At the B3LYP level, HfZr2O6 (No. 5) shows a calculated VBM–CBM gap of 6.30 eV.
At the DFT (r2SCAN) level, BiSbAs2O8 (No. 6) (+3% axial strain in the [001] direction) shows a calculated VBM–CBM gap of 3.54 eV.
According to HSE06@PBE, Cs2O (No. 166) (+3% axial strain in the [1-100] direction) has a calculated VBM–CBM gap of 1.78 eV. Experimentally, Cs2O (R-3m) has a band gap of 2.0 eV (n-type).
According to DFT (PBEsol), Li2NbOsO6 (No. 146) ((0001) biaxial strain, ε∥ = +2.4%, ε⊥ = 0) has a calculated VBM–CBM gap of 0.00 eV.
At the DFT (PBE) level, a 2D sheet of WSSe shows a calculated VBM–CBM gap of 1.82 eV.
According to GW (G0W0 from PBE), rutile HfO2 (No. 136) has a calculated VBM–CBM gap of 5.58 eV. In experiments on HfO2 (monoclinic, P21/c), the band gap is 5.8 eV.
At the DFT (PBEsol) level, palmierite-type Sr3V2O8 (+1.2% axial strain in the [0001] direction) shows a calculated VBM–CBM gap of 3.61 eV. As measured, unstrained Sr3V2O8 (R-3m) has a band gap of 3.75 eV (powder, UV-vis diffuse reflectance).
At the B3PW91 level, Al3SbAs2 (P3m1) shows a calculated VBM–CBM gap of 1.88 eV.
At the HSE06@PBE level, LiAgH2O2 (Pma2) shows a calculated VBM–CBM gap of 2.98 eV.
At the hybrid DFT (HSE06) level, TiSn2S6 (No. 164) (at the lattice parameters of TiSn2Se6) shows a calculated VBM–CBM gap of 1.29 eV.
According to hybrid DFT (HSE06), YSc4GaN6 (No. 99) (external pressure of 9 GPa) has a calculated VBM–CBM gap of 0.90 eV.
At the HSE06@PBE level, Zr2GeSiO8 (No. 82) shows a calculated VBM–CBM gap of 6.03 eV.
According to DFT (PBE), a sheet of SnSSe has a calculated VBM–CBM gap of 0.20 eV.
According to PW91, Cs2SnBr2I4 (Imm2) (+0.8% uniaxial strain along [001]) has a calculated VBM–CBM gap of 0.49 eV. In experiments on Cs2SnBr2I4 (alloy, Fm-3m), the band gap is 1.4 eV (film, from diffuse reflectance spectra).
At the DFT (PBEsol) level, Fe5Co6Pt2Ni (No. 99) (under uniaxial strain of +3% in the [110] direction, other dimensions fixed) shows a calculated VBM–CBM gap of 0.00 eV.
According to DFT (PBEsol), NiAuIn2 (No. 10) (+0.75% (100) biaxial strain) has a calculated VBM–CBM gap of 0.00 eV.
At the HSE06@PBE level, MgZnSn2O6 (No. 146) shows a calculated VBM–CBM gap of 3.76 eV.
According to GLLB-SC, Cd3ZnSSe3 (No. 6) (+0.8% (001) biaxial strain) has a calculated VBM–CBM gap of 1.47 eV.
At the DFT (PBE) level, V4CN3 (No. 156) (-0.75% axial strain in the [11-20] direction) shows a calculated VBM–CBM gap of 0.00 eV.
According to PBEsol0, Li2FeO3 (No. 36) (remark: doubtful: the step to a band edge, which was taken from another method's bands, may not hold here) has a calculated VBM–CBM gap of 2.94 eV.
According to HSE06@PBE, KBaI3 (No. 62) has a calculated VBM–CBM gap of 4.80 eV.
At the DFT (PBEsol) level, CrVO4 (No. 65) (-2% axial strain in the [001] direction) shows a calculated VBM–CBM gap of 0.00 eV. In experiments on unstrained CrVO4 (phase II), the band gap is 2.6 eV.
At the GW (G0W0 from PBE) level, cuprite Cu2O (+0.75% (001) biaxial strain) shows a calculated VBM–CBM gap of 1.11 eV. When unstrained Cu2O (cubic, Pn-3m) is measured, the band gap is 2.17 eV (298 K).
At the PW91 level, a 2D sheet of CoNbS4 (uniaxial ε = +1.5% along the shortest lattice translation) (remark: doubtful: the gap is so narrow that the bands may be crossed or inverted) shows a calculated VBM–CBM gap of 0.07 eV.
According to DFT (PBE), Sr2MgWO6 (No. 87) (under uniaxial strain of +1% in the [001] direction, other dimensions fixed) has a calculated VBM–CBM gap of 3.19 eV. Experimentally, unstrained Sr2MgWO6 (I4/m) has an optical gap of 3.6 eV (onset of absorption, approximate).
According to DFT (LDA), Ga3P2As (No. 9) has a calculated VBM–CBM gap of 1.14 eV.
At the PBE0 level, Mg2SnSiN4 (No. 82) shows a calculated VBM–CBM gap of 4.11 eV.
At the DFT (PBE) level, ZnF2 (Pbcn) shows a calculated VBM–CBM gap of 3.76 eV. In the lab, ZnF2 (P42/mnm) shows a band gap of 7.0 eV.
According to GW (G0W0 from LDA), Mg2AsCl (No. 156) (+1.2% (0001) biaxial strain) has a calculated VBM–CBM gap of 2.05 eV.
At the DFT (PBE) level, YNbO4 (No. 115) shows a calculated VBM–CBM gap of 1.71 eV. In experiments on YNbO4 (C2/c), the optical gap is 4.3 eV (luminescence excitation spectrum).
According to HSE06@PBE, CsBrF (No. 139) has a calculated VBM–CBM gap of 3.84 eV.
According to MS2, SiSe2 (P3121) (+1% biaxial strain in the (0001) plane, other dimensions held) has a calculated VBM–CBM gap of 1.97 eV. Experimentally, unstrained SiSe2 (phase not stated) has a band gap of 2.4 eV.